Computed values

- W4Ta3Mo9 [Pm-3m]: DFT (PBEsol) mean atomic volume 15.7 Å³ per atom
- NaBa3SrTa3O12 [R-3m]: HSE06 hybrid DFT mean atomic volume 14.0 Å³ per atom
- K2TlPO4 [Imm2]: r2SCAN meta-GGA mean atomic volume 17.2 Å³ per atom
- Zr2Zn3 [P4/mbm]: MACE-MPA-0 (machine-learned potential) mean atomic volume 18.2 Å³ per atom
- HfZr2Co [Cmc21]: HSE06 hybrid DFT mean atomic volume 19.7 Å³ per atom
- La2AgAu [Pmn21]: DFT (PBEsol) mean atomic volume 26.8 Å³ per atom
- Zr3Ir [I-42m]: DFT (PBEsol) mean atomic volume 20.1 Å³ per atom [experimental value: volume 20.59 Å³/atom (diffraction)]
- Sr2PdAu5Ga2 [P4mm]: DFT (PBEsol) mean atomic volume 21.3 Å³ per atom
- GaSO3H [P-1]: vdW-DF-cx mean atomic volume 12.4 Å³ per atom
- Ti5NbZn6 [Immm]: DFT (PBEsol) mean atomic volume 14.9 Å³ per atom
- ordered Li2SiSe2.5S0.5 [Cm]: r2SCAN meta-GGA mean atomic volume 22.5 Å³ per atom
- NbMnFeAl [F-43m]: DFT (PBEsol) mean atomic volume 12.7 Å³ per atom
- ordered PuSb0.5P0.5 [P4/mmm]: DFT (PBEsol) mean atomic volume 25.7 Å³ per atom
- TiCoNi2Si2 [P21/m]: PET-OMat-S (machine-learned potential) mean atomic volume 12.0 Å³ per atom
- ordered NiGe0.25Si0.75 [Pmn21]: r2SCAN meta-GGA mean atomic volume 12.2 Å³ per atom
- HfPd2In [P4/mmm]: PET-MAD-S 1.6 (machine-learned potential) mean atomic volume 18.2 Å³ per atom
- Na2AgCl3 [Immm]: DFT (PBEsol) mean atomic volume 21.2 Å³ per atom
- Ca3Mg2NbO6 [C2]: SevenNet-0 (machine-learned potential) mean atomic volume 12.1 Å³ per atom
- SiSn [C2]: r2SCAN+rVV10 mean atomic volume 26.4 Å³ per atom
- ordered Hf0.25Ti0.75RhSi [Pm]: PET-OMat-S (machine-learned potential) mean atomic volume 14.9 Å³ per atom
- Nb2CP [P63/mmc]: MACE-MPA-0 (machine-learned potential) mean atomic volume 13.7 Å³ per atom
- ordered Ba0.5Sr0.5Cu3O4 [Immm]: r2SCAN meta-GGA mean atomic volume 14.1 Å³ per atom
- Au5Cu2Ni2 [Imm2]: DFT (PBEsol) mean atomic volume 14.3 Å³ per atom
- Mn2FeCo [R3m]: DFT (PBEsol) mean atomic volume 10.2 Å³ per atom
- MgSnGe2O6 [C2/c]: SevenNet-l3i5 (machine-learned potential) mean atomic volume 14.9 Å³ per atom
- Zr6N6Te2S [P-31m]: DFT (PBEsol) mean atomic volume 15.7 Å³ per atom
- Ta2Mo3 [R-3m]: r2SCAN meta-GGA mean atomic volume 16.5 Å³ per atom
- MoSnS4 [Pmmn]: rev-vdW-DF2 mean atomic volume 20.5 Å³ per atom
- MnPd5 [C2/m]: HSE06 hybrid DFT (remark: not the ground state) mean atomic volume 15.1 Å³ per atom
- Au2AgZn [R-3m]: PET-MAD-S 1.6 (machine-learned potential) mean atomic volume 16.9 Å³ per atom
- In2Ga3AlP4Sb2 [Cm]: PET-MAD-S 1.6 (machine-learned potential) mean atomic volume 24.8 Å³ per atom
- Ta5TiFe2 [P-4m2]: EAM (force field) mean atomic volume 16.5 Å³ per atom